First-principles data

Formula & Symmetry & System & Method & Remark & Result & experimental value \\
\hline
HfCrCu6 & P4/mmm & 1 + 1 superlattice & rMS-RPBEl & - & electronic DOS in a window of about ±0.4 eV centered on the Fermi energy 0.628 states/eV per atom; spin polarisation of the electronic states near the Fermi level -3.86 %; largest local magnetic moment (spin contribution) 3.729 μ_B & - \\
YScAu2Cd2 & P4/mmm & 1 + 1 superlattice & OFR2 & - & formation energy per atom -0.6 eV/atom & - \\
ordered Ga$_{0.5}$Al$_{0.25}$In$_{0.25}$O & No. 166 & 2/2 SL & DFT (PBEsol) & - & average volume per atom 12 Å^3/atom & - \\
Pd4Au & Immm & - & MACE-MPA-0 (machine-learned potential) & - & Debye temperature Θ$_{D}$ from the average sound velocity 246.4 K & - \\
NiAs-type AlP & - & - & DFT (PBEsol) & - & calculated energy band gap 0.0 eV & AlP (F-43m): band gap = 2.43 eV \\
Ga$_{2}$BiAs (gallium bismuth arsenide) & No. 115 & - & DFT (PBEsol) & - & average volume per atom 27 Å^3/atom & - \\
fergusonite LuNbO$_{4}$ & - & - & hybrid DFT (HSE06) & - & average distance from Nb to its 4 nearest neighbors 1.877 Å & - \\
TiGeO$_{4}$ & No. 4 & 2/2 SL & DFT (r2SCAN) & - & calculated density 2.885 g/cm3; mean NN distance 1.764 Å; lattice parameter along the a axis 5.584 Å; b-axis lattice constant 5.129 Å; c-axis length 7.416 Å; conventional unit cell angle β 90.46 ° & - \\
PtCu$_{3}$ intermetallic & No. 166 & - & PET-OMAD-S (machine-learned potential) & - & formation energy per atom -0.1 eV/atom & PtCu3 (Pm-3m): formation enthalpy = -43.2 kJ/mol \\
MgAlGaSe$_{4}$ (magnesium aluminum gallium selenide) & No. 16 & 1/1 SL & TM & - & calculated energy band gap 1.7 eV & - \\
BaPdAgBiSb & No. 28 & 2/2 SL & PET-MAD-S 1.6 (machine-learned potential) & - & compression modulus 60 GPa & - \\
ZrRu$_{2}$Ge$_{2}$ (zirconium ruthenium germanide) & No. 139 & - & DFT (PBEsol) & - & average volume per atom 16 Å^3/atom & - \\
ordered TaMo$_{1.5}$W$_{1.5}$ & No. 47 & 1/1 SL & PET-OMAD-S (machine-learned potential) & - & average volume per atom 16 Å^3/atom & - \\
LiNbO3-type ZnSnO$_{3}$ & No. 161 & - & optB88-vdW & doubtful & direction-averaged hole mass m$_{h}$ (harmonic mean) 2.677 m0 & - \\
CuAl$_{2}$Ru$_{2}$ intermetallic & No. 83 & 1/1 SL & SCAN & - & electronic DOS in a window of about ±0.4 eV centered on the Fermi energy 0.595 states/eV per atom & - \\
InAl2NP2 & P3m1 & - & PET-MAD-S 1.6 (machine-learned potential) & - & Debye temperature Θ$_{D}$ from the average sound velocity 458.0 K & - \\
PtCo3 & Pm-3m & - & MACE-MPA-0 (machine-learned potential) & - & Poisson's ratio (Hill) 0.273; polycrystalline longitudinal sound velocity 5.424 km s⁻¹; v$_{t}$ (polycrystal) 3.030 km s⁻¹; Debye temperature Θ$_{D}$ from the average sound velocity 435.5 K & - \\
NbRu$_{3}$ intermetallic & No. 194 & - & WC & - & electronic DOS in a window of about ±0.4 eV centered on the Fermi energy 1.181 states/eV per atom & - \\
CaMgSbI & - & 2D slab, two monolayers stacked with a 180° twist, iodine above calcium & rVV10 & - & EA 3.7 eV & - \\
ordered Sc$_{0.5}$Al$_{0.5}$N & No. 26 & - & DFT (PBEsol) & - & electron effective mass m* 0.63 m0 & - \\
Ti$_{4}$WRu$_{3}$ intermetallic & No. 123 & - & r2SCAN+SOC & - & formation energy per atom -0.6 eV/atom & - \\
FrCdAs (francium cadmium arsenide) & No. 187 & - & DFT (PBEsol) & - & electronic DOS in a window of about ±0.4 eV centered on the Fermi energy 0.114 states/eV per atom; Voigt–Reuss–Hill shear modulus 15.73 GPa; Young's modulus (Voigt–Reuss–Hill average) 39.68 GPa; C$_{11}$ 69.38 GPa; C$_{12}$ 29.97 GPa; C$_{13}$ 8.22 GPa & - \\
Y$_{2}$SeSF$_{2}$ & No. 13 & 2/2 SL & DFT (r2SCAN) & - & formation energy per atom -3.2 eV/atom & - \\
CrCu$_{2}$In intermetallic & No. 225 & - & PBEsol+DMFT & - & largest lasting magnetic moment of any d shell in the paramagnetic regime 3.999 μ_B; largest equal-time local magnetic moment of any d shell 4.137 μ_B & - \\
CrFeCoRu & Pmm2 & 2 + 2 superlattice & DFT (PBEsol) & doubtful & calculated energy band gap 0.0 eV & - \\
Cu$_{2}$ScAlO$_{4}$ (copper scandium aluminum oxide) & No. 166 & 2/2 SL & hybrid DFT (HSE06) & - & median energy of optical excitations 7.519 eV & - \\
Cs$_{2}$AuCuSe$_{2}$ (cesium gold copper selenide) & No. 12 & - & r2SCAN+D4 & - & formation energy per atom -0.8 eV/atom & - \\
YPt2Ga2 & P4/nmm & - & DFT (r2SCAN) & - & formation energy per atom -1.1 eV/atom & - \\
Ni$_{2}$MnFe intermetallic & No. 47 & 3/3 SL & DFT (PBEsol) & doubtful & average volume per atom 11 Å^3/atom & - \\
CuAgCs$_{2}$Te$_{2}$ & P$\bar{6}$m2 & - & DFT (PBEsol) & - & formation energy per atom -0.6 eV/atom & - \\
YAuO2 & P63/mmc & - & DFT-LDA & doubtful: it includes the strain energy of another functional's geometry & formation energy per atom -2.5 eV/atom & - \\
KZrO$_{3}$ (potassium zirconium oxide) & No. 12 & - & DFT (r2SCAN) & - & average volume per atom 14 Å^3/atom & - \\